crystal & symmetry & measured & theory & remark & shear modulus (isotropic average) [GPa] & polycrystalline elastic modulus E [GPa] & Poisson coefficient ν in the isotropic approximation & single-crystal elastic constant C11 [GPa] & single-crystal elastic constant C12 [GPa] & single-crystal elastic constant C13 [GPa] \\
\hline
orthorhombic Fe7C3 & Pnma & - & HSE06 & it relaxed far from the starting structure; perhaps far from converged in the k-mesh & 71.6 & 184 & 0.288 & 161 & 86.7 & 115 \\
paraelectric antimony sulfide iodide & - & - & r²SCAN+rVV10 & - & 12.3 & 30.9 & 0.260 & 32.0 & 10.6 & 9.4 \\
wurtzite ZnO & P63mc & shear modulus = 44 GPa (wurtzite, ceramic), Young's modulus = 124 GPa (wurtzite), Poisson's ratio = 0.35 (wurtzite, single crystal, average computed from measured stiffnesses), C11 = 210 GPa (single crystal), C12 = 117.7 GPa (hexagonal), C13 = 106.1 GPa (300 K) & revPBE & - & 41.6 & 112 & 0.344 & 180 & 97.3 & 83.7 \\
cubic zirconium dodecaboride (ZrB12) & Fm-3m & C11 = 443 GPa (low-temperature measurement), C12 = 129 GPa (low-temperature measurement) & LDA & - & 216 & 503 & 0.166 & 460 & 146 & 146 \\
w-aluminum nitride & - & shear modulus = 137 GPa (ceramic, 298 K), Young's modulus = 308 GPa (298 K), Poisson's ratio = 0.24 (ceramic), C11 = 410.5 GPa (single crystal, ultrasonic pulse-echo), C12 = 140 GPa, C13 = 99 GPa (wurtzite, 298 K) & optB88-vdW & - & 125 & 310 & 0.238 & 384 & 129 & 95.9 \\
cubic europium (Eu) & Im-3m & Eu (bcc, Im-3m): shear modulus = 7.9 GPa (300 K), Young's modulus = 18.2 GPa (298 K), Poisson's ratio = 0.152 & vdW-DF2 & - & 8.66 & 21.9 & 0.263 & 19.2 & 13.5 & 13.5 \\
hexagonal cadmium(II) sulfide & - & shear modulus = 15 GPa (hexagonal, 293 K, polycrystal average from single-crystal data), Young's modulus = 42 GPa (hexagonal, polycrystal, 293 K), Poisson's ratio = 0.38 (hexagonal, 293 K, polycrystal average from single-crystal data), C11 = 84.31 GPa (B4 (α-ZnS type), 300 K), C12 = 58.1 GPa (wurtzite, 300 K), C13 = 46.2 GPa (single crystal, 298 K) & r²SCAN & - & 16.9 & 46.4 & 0.372 & 84.2 & 51.9 & 44.5 \\
Ti3AlC2 & P63/mmc & shear modulus = 124 GPa, Young's modulus = 304 GPa (polycrystal, fine-grained), Poisson's ratio = 0.2 (295 K, pulse-echo ultrasound) & HSEsol & - & 153 & 360 & 0.175 & 420 & 85.9 & 77.3 \\
sodium β-alumina (NaAl11O17) & - & Young's modulus = 210 GPa (β-Al2O3), Poisson's ratio = 0.25 (β-Al2O3), C11 = 338 GPa (beta alumina, single crystal, inelastic neutron scattering), C12 = 136 GPa (beta alumina, single crystal, optical interferometry) & vdW-DF3-opt2 & - & 69.3 & 181 & 0.306 & 325 & 126 & 66.2 \\
NdScO3 & Pnma & - & PBEsol & - & 85.3 & 220 & 0.288 & 285 & 116 & 133 \\
alpha-strontium & - & shear modulus = 6.03 GPa (α (A1), 298 K), Young's modulus = 15.7 GPa, Poisson's ratio = 0.28 (fcc, polycrystal), C11 = 14.7 GPa (single crystal, 298 K), C12 = 12.04 GPa (from measured phonon spectra) & OFR2 & - & 5.60 & 14.6 & 0.307 & 15.9 & 11.0 & 11.0 \\
cubic rhodium triantimonide (RhSb3) & Im-3 & - & r²SCAN+rVV10 & - & 60.7 & 152 & 0.251 & 200 & 52.1 & 52.1 \\
cubic zinc potassium cyanide (K2Zn(CN)4) & Fd-3m & - & PBEsol & - & 4.60 & 12.7 & 0.381 & 26.0 & 13.7 & 13.7 \\
tellurantimony (antimony tritelluride) & - & shear modulus = 18 GPa (polycrystal, 300 K, resonant ultrasound), Young's modulus = 45 GPa (polycrystal, 300 K, resonant ultrasound) & OFR2 & - & 14.9 & 36.3 & 0.221 & 68.3 & 18.1 & 11.6 \\
Ti2GeC MAX phase & P63/mmc & - & vdW-DF3-opt2 & - & 111 & 271 & 0.223 & 296 & 81.0 & 103 \\
kagome Bi5Ti3Cs & - & - & PBEsol & - & 16.0 & 40.2 & 0.257 & 89.4 & 38.6 & 12.8 \\
hcp Mg & P63/mmc & shear modulus = 17.3 GPa (hcp, polycrystal), Young's modulus = 44 GPa (hcp), Poisson's ratio = 0.3 (acoustic wave velocities), C11 = 59.5 GPa (hcp), C12 = 25.7 GPa (single crystal), C13 = 20.8 GPa (single crystal) & PBE & - & 18.1 & 46.6 & 0.286 & 60.9 & 27.5 & 21.4 \\
zinc-blende mercuric selenide & - & shear modulus = 14.8 GPa (isotropic average of measured elastic constants), Poisson's ratio = 0.361 (isotropic average of measured elastic constants), C11 = 61 GPa (300 K), C12 = 51.9 GPa & r²SCAN0 & - & 16.1 & 44.1 & 0.367 & 66.9 & 49.5 & 49.5 \\
spinel MnFe2O4 & Fd-3m & - & HSEsol & - & 68.3 & 183 & 0.336 & 246 & 155 & 155 \\
alpha-cesium chloride & Pm-3m & shear modulus = 10.1 GPa (298 K, Hill average of single-crystal elastic constants, ultrasonic), Young's modulus = 25 GPa (cubic, 293 K, polycrystal average from single-crystal data), Poisson's ratio = 0.27 (cubic, polycrystal, 293 K), C11 = 36.44 GPa (single crystal, 298 K), C12 = 9.2 GPa (cesium chloride) & B3LYP & - & 6.58 & 17.1 & 0.296 & 31.6 & 5.1 & 5.1 \\
rhombohedral boron carbide & R-3m & shear modulus = 190 GPa (300 K), Young's modulus = 441 GPa (298 K), Poisson's ratio = 0.17 (ceramic, hot pressed) & r²SCAN+D3 & - & 190 & 449 & 0.183 & 528 & 115 & 72.4 \\
orthorhombic cadmium orthosilicate (Cd2SiO4) & Fddd & - & LAK & - & 44.5 & 119 & 0.344 & 194 & 70.3 & 133 \\
iron pyrite (FeS2) & - & shear modulus = 132.5 GPa (pyrite, isotropic polycrystalline average), Young's modulus = 286.8 GPa (pyrite, 298 K, average value), Poisson's ratio = 0.16 (pyrite), C11 = 381.8 GPa (pyrite, single crystal, 298 K), C12 = 30.8 GPa (pyrite, single crystal, 298 K) & HSE06+D3 & - & 154 & 344 & 0.118 & 417 & 16.8 & 16.8 \\
chalcopyrite ZnSiP2 & I-42d & - & AM05 & - & 55.9 & 139 & 0.245 & 143 & 62.3 & 66.6 \\